DFT results

Task: estimate the DFT-r2SCAN result for SnSi3C2Ge2 (space group Cm) (+0.5% equibiaxial strain in (001)).
Answer: longest Si bond length in the first coordination shell 2.120 Å and strain perpendicular to the (001) plane -0.289 %

Task: estimate the SevenNet-0 (machine-learned potential) result for ScGa2AlO6 (space group R-3) (R-3 order with 100% unlike pairs).
Answer: volume 10.2 A^3/atom

Q: What does DFT-PBE give for BaGaGeH (space group P3m1)?
A: The volume is 21.9 A^3/atom.

Task: estimate the DFT-PBEsol result for Ni9Pt2Mn (space group P4/mmm).
Answer: net magnetization 0.82 μB/atom

Task: estimate the PBE+D3(BJ) result for Rb5PH2 (space group P4/mmm).
Answer: calculated lowest direct bandgap 0.437 eV

Task: estimate the GFN1-xTB (tight binding) result for AlInGa2P4 (space group P3m1) (ordered, space group P3m1, 20% unlike pairs).
Answer: energy relative to the P3m1 ordering with 40% unlike pairs -20.34 meV/atom

Measurements on HfSi2 (Cmcm) find a volume of 16.23 Å³/atom (diffraction).
Task: estimate the DFT-r2SCAN result for HfSi2 (space group Fddd).
Answer: volume 16.0 A^3/atom

Task: estimate the PET-MAD-S 1.6 (machine-learned potential) result for Zr3GeO8 (space group Immm) (-1% uniaxial strain along [010]).
Answer: elastic strain energy 1.563 meV/atom and uniaxial stress σ (positive in tension) -4.176 GPa

Q: What does PBE+D3(BJ) give for SiTe2 (space group P-3m1)?
A: The density of states at the Fermi level is 0.496 states/eV per atom and the average Fermi velocity is 5.443 10⁵ m/s.

Task: estimate the PET-OMat-S (machine-learned potential) result for GaIn2AsSb2 (space group Imm2).
Answer: θD from elastic constants 214.7 K

Q: What does MACE-MPA-0 (machine-learned potential) give for V2S5 (space group Cmmm)?
A: The volume is 21.5 A^3/atom.

Task: estimate the DFT-r2SCAN result for Mo2Fe2N (space group P4/mmm).
Answer: net magnetization 0.65 μB/atom

Q: What does DFT-PBEsol give for CuTiN2 (space group P63/mmc) (on the lattice of CuMoN2) (remark: doubtful)?
A: The DOS within ~0.2 eV of EF is 0.729 states/eV per atom.

Task: estimate the DFT-PBE result for AgCo (space group P-6m2) (remark: doubtful: it includes the strain energy of another functional's geometry).
Answer: E_form 0.51 eV per atom

Q: What does DFT-PBEsol give for Ga2InLuO6 (space group P-3m1) (at the lattice parameters of ScInGa2O6)?
A: The CBM effective mass is 0.28 mₑ.

Task: estimate the PET-OMat-S (machine-learned potential) result for WCoP (space group Pnma) (ε_[010] = +2%, uniaxial).
Answer: elastic strain energy 3.078 meV/atom and uniaxial stress σ (positive in tension) 4.093 GPa

Q: What does MACE-MPA-0 (machine-learned potential) give for Cu2PtCo (space group Pmmm) (remark: without LO-TO splitting)?
A: The highest phonon wavenumber at q = 0 (without LO–TO splitting) is 221 cm-1.

Task: estimate the DFT-PBEsol result for Mn2CsP2 (space group I4/mmm).
Answer: net magnetization 0.72 μB/atom

Q: What does DFT-PBE give for Ti3CuAl2 (space group P2/m) (+1% biaxial strain in the (001) plane)?
A: The lattice constant a is 4.875 Å, the cell length b is 2.889 Å, the lattice constant c is 6.740 Å, the density ρ is 4.569 g/cm3, the average nearest-neighbor distance is 2.696 Å and the shortest Ti–neighbor distance in the first coordination shell is 2.710 Å.

Task: estimate the DFT-PBEsol result for L12 Pt3Ti (-1.2% equibiaxial strain in (001)) (remark: without LO-TO splitting).
Answer: highest phonon wavenumber at q = 0 (without LO–TO splitting) 188 cm-1

Task: estimate the DFT-HSE06 result for TiPbO2Se (space group P4/mmm) (remark: doubtful: the step to a band edge, which was taken from another method's bands, may not hold here).
Answer: calculated lowest direct bandgap 0.584 eV

Q: What does PET-OMat-S (machine-learned potential) give for WTeO6 (space group R-3) (+2% equibiaxial strain in (0001))?
A: The volume is 13.3 A^3/atom.

Q: What does PBE0@PBE give for GeC3 (space group Pmm2)?
A: The calculated band gap is 1.91 eV.

When WSe2 (monolayer, P63/mmc) is measured, the hole mass is 0.45 m_e (monolayer, temperature dependence of Shubnikov-de Haas oscillation amplitude).
Task: estimate the PBE+D3(BJ) result for 2H-WSe2 (space group P63/mmc) (-2% biaxial strain in the (0001) plane) (remark: doubtful).
Answer: directional harmonic mean hole mass ⟨1/mh*⟩⁻¹ 0.960 mₑ